When ReSbO6 in P21/m is calculated with r²SCAN+rVV10, the volume is 12.0 Å3/atom.
We ran r²SCAN+rVV10 on Ho5SbTe5 in C2/m, #12 and found that its volume is 30.5 Å3/atom.
We ran r²SCAN+rVV10 on inverse trirutile Cr2WO6 in P42/mnm and found that its volume is 10.3 Å3/atom. As measured, it has a volume of 10.28 Å³/atom (diffraction).
When BaSrSiS4 in P21/m, #11 is calculated with HSE06, the volume is 26.1 Å3/atom.
When Rb2LiFeF6 in Fm-3m, #225 is calculated with r²SCAN+U, the volume is 13.8 Å3/atom. Experimentally, Rb2LiFeF6 (R-3m) has a volume of 14.37 Å³/atom (diffraction).
We ran PBEsol on ZrAuGa2 in P4/mmm, #123 and found that its volume is 17.1 Å3/atom.
When BiAlSe3 in Cmc21 is calculated with r²SCAN+rVV10, the volume is 28.3 Å3/atom.
When Li2La2Co15 in R-3m, #166 is calculated with r2SCAN, the volume is 13.4 Å3/atom.
We ran r²SCAN+rVV10 on BiAuO3 in Pnma and found that its volume is 14.5 Å3/atom.
We ran r2SCAN on SmPdGa in Pnma, #62 and found that its volume is 20.3 Å3/atom.
We ran r²SCAN+rVV10 on rutile titanium dioxide in P42/mnm, #136 (NM calculation) and found that its volume is 10.3 Å3/atom. When TiO2 (P42/mnm) is measured, the volume is 10.38 Å³/atom (diffraction).
We ran r²SCAN+rVV10 on ZnSc2O4 in Fd-3m, #227 and found that its volume is 11.8 Å3/atom.
We ran r2SCAN on Li2ZrTeO6 in R3, #146 and found that its volume is 10.7 Å3/atom. Experimentally, it has a volume of 10.69 Å³/atom (diffraction).
We ran r2SCAN on ErRh3Ge7 in R-3c, #167 and found that its volume is 16.7 Å3/atom.
We ran r²SCAN+rVV10 on Sc4Au3Al in R-3m, #166 and found that its volume is 19.2 Å3/atom.
We ran HSE06+D3 on LiCuIn2Te4 in I-4, #82 and found that its volume is 29.8 Å3/atom.
When normal spinel magnesium aluminate is calculated with LDA, the volume is 9.2 Å3/atom. In the lab, MgAl2O4 (Fd-3m) shows a volume of 9.87 Å³/atom (diffraction).
When Cu3GaS4 in I-42m is calculated with r²SCAN+rVV10, the volume is 17.7 Å3/atom.
We ran r2SCAN on SrLa3Ru in Cmmm, #65 and found that its volume is 38.0 Å3/atom.
We ran r2SCAN on CrCoP in Pnma, #62 and found that its volume is 12.4 Å3/atom.
When Ba24Bi15VO64 in R3m, #160 is calculated with r2SCAN, the volume is 18.4 Å3/atom.
When ScTi2N2 in C2/m, #12 is calculated with r2SCAN, the volume is 12.2 Å3/atom.
We ran r²SCAN+rVV10 on monoclinic titanium tetrabromide and found that its volume is 34.0 Å3/atom. Experimentally, TiBr4 (Pa-3) has a volume of 35.67 Å³/atom (diffraction).
We ran r2SCAN on NaIn in Fd-3m, #227 and found that its volume is 24.5 Å3/atom. In experiments on it, the volume is 24.63 Å³/atom (diffraction).
We ran r2SCAN on Ti7Mo(CO3)16 in P-1 and found that its volume is 11.6 Å3/atom.
When Y3BiO6 in R-3, #148 is calculated with r²SCANh, the volume is 15.5 Å3/atom.
When Bi7TaSi8O28 in P1 is calculated with r2SCAN, the volume is 13.8 Å3/atom.
When Zr2SiAsTe2 in P-4m2, #115 is calculated with r²SCAN+rVV10, the volume is 23.4 Å3/atom.
We ran HSE06 on Tl3Al13S21 in Cm, #8 and found that its volume is 23.6 Å3/atom. As measured, Tl3Al13S21 (Cm) has a volume of 22.85 Å³/atom (295 K, diffraction).
We ran r²SCAN+rVV10 on HgBeTe2 in I-42d and found that its volume is 27.8 Å3/atom.
When NaAg8Al4 in I4/mmm, #139 is calculated with r²SCAN+rVV10, the volume is 17.3 Å3/atom.
We ran HSE06+D3 on Bi3SbTe6 in R3m, #160 and found that its volume is 31.9 Å3/atom.